We ran MACE-MPA-0 (machine-learned potential) on the EuGe2-type calcium disilicide(11$\bar{2}$0) surface (t$_{film}$ = 11.6 Å) and found that its surface energy is 0.80 J/m2.

We ran DFT-PBE on strontium hafnium oxide (SrHfO$_{3}$) in Imma, no. 74 and found that its volume is 13.9 Å³/atom.

When a sheet of r-BN in R3m (1 layer) is calculated with DFT-r2SCAN, the electron affinity is 0.80 eV. Experimentally, BN (cubic, F-43m) has an electron affinity of -0.3 eV.

We ran r2SCAN+rVV10 on a sheet of SnO in Pmn21 (3 layers) and found that its calculated band gap is 1.96 eV. Measurements on SnO (P4/nmm) find an optical gap of 4.2 eV (nanostructure, 1 layer, electron energy-loss onset).

We ran DFT-r2SCAN on PdNiGeSi in Pmn2$_{1}$, no. 31 and found that its formation energy is -0.36 eV/atom.

We ran HSE06+D3(BJ)-ATM on the orthorhombic lanthanum scandium oxide(001) surface (t$_{film}$ = 11.3 Å) and found that its electron affinity is 1.30 eV.

We ran DFT-PBE on a thin film exposing the (110) face of iron monoaluminide (FeAl) (approx. thickness 8 Å, Rh instead of the outermost Al) and found that its magnetic moment is 1.42 μB/atom.

When an isolated sheet of monoclinic indium(II) selenide in C2/m, no. 12 (1 ML) is calculated with PBE+D3(BJ), the ionization potential is 5.44 eV.

When a sheet of Hf3S3Te2Se in P31m (1 layer) is calculated with DFT-PBE, the electron affinity is 4.73 eV.

We ran DFT-PBE on a neutral N vacancy (site 4 of 4) in Ge3N4 in P31c (28-atom cell) (remark: doubtful: the moment doesn't fit the electron count, so bands are partly filled on this k-mesh) and found that its net spin moment of the cell is 0.552 μB and its largest spin moment on one atom is 0.045 μB.

When ordered Sn$_{0.25}$Si$_{0.25}$Ge$_{0.5}$ in P1, no. 1 is calculated with DFT-PBE, the lattice constant a is 4.165 Å, the lattice constant b is 7.237 Å and the lattice constant c is 11.00 Å.

When a neutral Fe-on-Co antisite defect (Fe$_\text{Co}$) in Co$_{3}$NiFe$_{8}$ in Pm$\bar{3}$m, no. 221 (24-atom cell, chemical potentials of the pure elements) is calculated with PET-OMat-S (machine-learned potential), the formation energy is 0.55 eV.

When the ordered Hf$_{0.5}$Zr$_{0.5}$Si(100) surface in Pmn2$_{1}$, no. 31 (t$_{film}$ = 5.6 Å) is calculated with DFT-PBE (remark: doubtful: it includes the strain energy of another functional's geometry), the surface energy is 1.80 J/m2.

When CrMnB$_{8}$ in C2/m, no. 12 is calculated with r2SCAN+rVV10, the density of states within about 0.2 eV of the Fermi level is 0.141 states/eV per atom.

We ran DFT-PBEsol on AsTaO$_{4}$ in Pc, no. 7 and found that its static dielectric constant is 17.9.

When Si$_{5}$C$_{3}$Ge$_{2}$ in C2, no. 5 is calculated with DFT-PBEsol, the lattice constant a is 10.57 Å, the lattice constant b is 4.815 Å, the lattice constant c is 7.535 Å and the β of the conventional cell is 133.9 °.

When a neutral Ni monovacancy (V$_\text{Ni}$) in pyrite-type nickel diarsenide in Pa$\bar{3}$, no. 205 (24 atoms per supercell) is calculated with DFT-PBE, the mean outward shift of the defect site's first shell of neighbours is -0.031 Å and the largest shift of a host atom is 0.075 Å.

We ran PBEsol0 on NbVO$_{5}$ in Cm, no. 8 and found that its calculated band gap is 3.87 eV.

When the (010) surface plane of stannous sulfide (SnS) in Pnma, no. 62 (t$_{film}$ = 8.1 Å) is calculated with SevenNet-0 (machine-learned potential), the surface energy is 0.24 J/m2.

When the ordered In$_{0.8}$Al$_{0.2}$P$_{0.6}$As$_{0.4}$(11$\bar{2}$0) surface in R3m, no. 160 (t$_{film}$ = 4.2 Å) is calculated with HSE03, the calculated band gap is 2.25 eV.

We ran DFT-PBEsol on a neutral N monovacancy (V$_\text{N}$) (next to 3 Al, 2 In and 1 Sc) in ordered Sc$_{0.25}$In$_{0.25}$Al$_{0.5}$N in P2/m, no. 10 (32 atoms per supercell) and found that its mean outward shift of the defect site's first shell of neighbours is 0.040 Å and its largest shift of a host atom is 0.191 Å.

When a thin film exposing the (001) face of titanium(II) selenide (TiSe) (approx. thickness 9 Å, S instead of the outermost Se) is calculated with DFT (LDA) (remark: doubtful), the work function is 4.20 eV.

When the (010) surface of InGa3P2As2 in Cm (8.0 Å film) is calculated with HSE06@PBE, the ionization potential is 5.51 eV.

We ran DFT-PBE on the ordered ZnS$_{0.6}$Se$_{0.4}$(11$\bar{2}$0) surface in R3m, no. 160 (t$_{film}$ = 3.9 Å) and found that its ionization potential is 6.02 eV.

When In$_{3}$Ga$_{3}$Se$_{4}$Te$_{2}$ in Cm, no. 8 is calculated with PBE+D3(BJ), the electron effective mass is 0.08 m_e.

We ran MACE-MPA-0 (machine-learned potential) on Al$_{5}$InP$_{3}$As$_{3}$ in Cm, no. 8 and found that its lowest optical phonon at the zone centre (negative if imaginary) is 82.27 cm⁻¹.

When Ni2GeSi in Pmc21 is calculated with DFT-PBE, the volume is 13.0 Å³/atom.

We ran r2SCAN+D3(BJ) on a sheet of NbMoReS6 in Cm (2 layers) and found that its mean distance to the nearest neighbour is 2.399 Å, its height between the outermost atoms is 9.364 Å and its mean spacing of the layers is 6.187 Å.

When the (100) surface of LaCuAl3 in I4mm (6.5 Å film) is calculated with DFT-PBE, the mean distance to the nearest neighbour is 2.625 Å, the distance between the film's outermost nuclei is 4.510 Å and the shortest distance between two atoms is 2.350 Å.

When the B4 zinc monoxide(10$\bar{1}$0) surface (t$_{film}$ = 8.4 Å) is calculated with DFT-PBEsol, the surface energy is 0.99 J/m2.

When a Bi substitutional (Bi$_\text{Te}$) in trigonal tellurium in P3$_{1}$21, no. 152 (+1.2% biaxial strain in the (0001) plane, 1/27 doping) is calculated with PBE+D3(BJ), the substitution energy is -0.22 eV.

We ran DFT (LDA) on the chalcopyrite copper thiogallate(110) surface (t$_{film}$ = 5.7 Å) (remark: doubtful: it includes the strain energy of another functional's geometry) and found that its surface energy is 0.74 J/m2.